DFT results

DFT (r2SCAN) gives SnTi₃C₂Se₂ (space group No. 156) (at 6 GPa) an average volume per atom of 14.7 Å³/atom.

DFT-PBEsol predicts that ZnMg4SeTe4 (space group Imm2) has an average volume per atom of 30.7 Å³/atom.

PET-MAD-S 1.6+D3(BJ) (machine-learned potential) gives C₃H₁₂GaN (space group No. 160) an average volume per atom of 9.5 Å³/atom. In experiments on it, the volume is 9.78 Å³/atom (150 K, diffraction).

BEEF-vdW gives SmNi₂Sb₂ (space group No. 139) (remark: not the ground state) a magnetic moment per atom of 1.17 Bohr magnetons per atom.

hybrid DFT (HSE06) gives CsK5P2 (space group P3m1) (remark: doubtful: it includes the strain energy of another functional's geometry) a formation enthalpy of -0.21 eV/atom.

PET-OMat-S (machine-learned potential) predicts that PdAu2In2 (space group P-3m1) (remark: without LO-TO splitting) has an ω_max(Γ) of 146 cm^-1.

WC predicts that Ba3GeAlSn2 (space group Imm2) has a N(E) within ~0.2 eV of EF of 0.519 states/eV per atom.

evGW0@r²SCAN gives Mg2TiO4 (space group Imma) a calculated minimum vertical band gap of 7.072 eV.